vdW-DF-C09 run on half-Heusler LuAuSn(110) slab, 7.1 Å film finished: work function Φ = 4.04 eV
DFT-PBE run on TiVC2(110) slab (#123), 4.2 Å film finished: work function Φ = 3.77 eV
DFT (LDA) run on ordered Sc0.5In0.5N(10-10) slab (#166), 5.6 Å film finished: work function Φ = 4.68 eV
DFT-PBEsol run on D022-TiGa3(100) slab (#139), 7.5 Å film finished: work function Φ = 4.43 eV
rev-vdW-DF2 run on HfSeTe (P3m1), sheet, 1 layer (remark: doubtful) finished: work function Φ = 4.91 eV
DFT-r2SCAN run on NbMoS2Se2, sheet (remark: doubtful) finished: work function Φ = 5.83 eV
DFT (LDA) run on iron(111) slab (#225), 5.9 Å film (remark: doubtful) finished: work function Φ = 5.32 eV [lab value: Fe (Im-3m): work function = 4.81 eV ((111) face)]
DFT-PBEsol run on L12 Ni3Mn(111) slab, 6.1 Å film finished: work function Φ = 4.95 eV
DFT-PBE run on ordered PdGe0.5Si0.5(100) slab (#31), 3.4 Å film finished: work function Φ = 4.57 eV
DFT-PBEsol run on W3Mo4(110) slab (#12), 12.9 Å film finished: work function Φ = 4.46 eV
revPBE+D3(BJ) run on Mg3Au(0001) slab (#194), 4.2 Å film finished: work function Φ = 2.90 eV
DFT-PBE run on ordered W0.5Mo0.5N(11-20) slab (#156), 4.4 Å film finished: work function Φ = 3.64 eV
DFT-PBE run on C11b niobium disilicide(001) slab (#139), 4.1 Å film finished: work function Φ = 4.34 eV [lab value: NbSi2 (P6222): work function = 4.34 eV]
PBE+D3(BJ) run on CuSnO2 (#99), 2D form, 1 layer finished: work function Φ = 5.09 eV
DFT-r2SCAN run on CoPt2Ni(110) slab (#47), 6.5 Å film finished: work function Φ = 5.02 eV
DFT-PBEsol run on FeB-type titanium monosilicide(010) slab (#62), 7.3 Å film finished: work function Φ = 4.01 eV
DFT-PBE run on Ti2AgCu(110) slab (#99), 4.5 Å film finished: work function Φ = 4.15 eV
DFT-r2SCAN run on Fe3Co2, thin (0001)-oriented layer, about 8 Å thick ({111} on the underlying cubic axes), with Mn for the outermost Co finished: work function Φ = 3.54 eV
BLYP run on Cu3Sn(0001) slab (#194), 6.4 Å film finished: work function Φ = 4.02 eV
DFT-PBE run on RuPdGe2(010) slab (#31), 17.4 Å film finished: work function Φ = 4.69 eV
DFT-PBE run on GeSiC (C2/m), (010) surface, 5.1 Å film finished: work function Φ = 4.49 eV
DFT (LDA) run on Li2Pt3B (P4332), (001) surface, 10.1 Å film finished: work function Φ = 4.59 eV
DFT-PBEsol run on PtNiGe(100) slab (#59), 9.8 Å film finished: work function Φ = 4.84 eV
DFT-PBEsol run on CoCuGeSi(010) slab (#26), 17.2 Å film finished: work function Φ = 4.08 eV